First-principles data

HSE06 run on BaSrTi2O6 [Cm] finished: calculated minimum direct band gap = 3.88 eV, bandgap calculated with spin–orbit coupling (SOC) = 3.61 eV; vs experimental value: Ba0.5Sr0.5TiO3 (alloy, Pm-3m): optical gap 3.2 eV (film, spin-coated at 8000 rpm on Si, annealed at 850 C, Tauc plot from reflectance); BaSrTi2O6 (alloy, Pm-3m): smallest direct gap 3.96 eV (film, optical transmittance)
HSEsol run on rutile HfO2 [P42/mnm, No. 136] finished: calculated minimum direct band gap = 5.61 eV, crystallographic density Dx = 9.44 g cm⁻³, energy above the convex hull of competing phases = 56 meV atom⁻¹; vs experimental value: HfO2 (phase not stated): smallest direct gap 5.9 eV; HfO2 (tetragonal, P42/nmc): density 10.01 g/cm³ (high-temperature phase)
HSE06 run on Cu10Mg5Hf3Ti2O20 [C2/m, No. 12] finished: calculated minimum direct band gap = 3.10 eV, crystallographic density Dx = 5.82 g cm⁻³
r2SCAN+rVV10 run on Al2Mo3N6 [P63/mcm, No. 193] finished: calculated minimum direct band gap = 0.94 eV
HSE06 run on CsInWO4BrCl [P-1] finished: calculated minimum direct band gap = 4.75 eV, bandgap calculated with spin–orbit coupling (SOC) = 4.63 eV, crystallographic density Dx = 4.61 g cm⁻³, energy above the convex hull of competing phases = 46 meV atom⁻¹
HSE06 run on MgBeS2 [I-42d, No. 122] finished: calculated minimum direct band gap = 4.18 eV
HSE06 run on LaCd2ZnP3 [Cmcm, No. 63] finished: calculated minimum direct band gap = 1.91 eV
HSE06 run on Zn2Ga2Te3 [I41/amd, No. 141] finished: calculated minimum direct band gap = 0.52 eV, bandgap calculated with spin–orbit coupling (SOC) = 0.47 eV
HSE06 run on Ca4SbBr5 [C2/m, No. 12] finished: calculated minimum direct band gap = 2.06 eV
HSE06 run on chalcopyrite CuAlSe2 [I-42d] finished: calculated minimum direct band gap = 2.28 eV, bandgap calculated with spin–orbit coupling (SOC) = 2.24 eV, crystallographic density Dx = 4.70 g cm⁻³, energy above the convex hull of competing phases = -77 meV atom⁻¹; vs experimental value: band gap 2.67 eV (chalcopyrite, 298 K), band gap 2.7 eV, density 4.7 g/cm³ (chalcopyrite)
r²SCAN run on SrTiPd2Bi2 [I-42d, No. 122] finished: calculated minimum direct band gap = 0.58 eV
r²SCAN run on Cs2CuSbSe4 [Fddd, No. 70] finished: calculated minimum direct band gap = 0.69 eV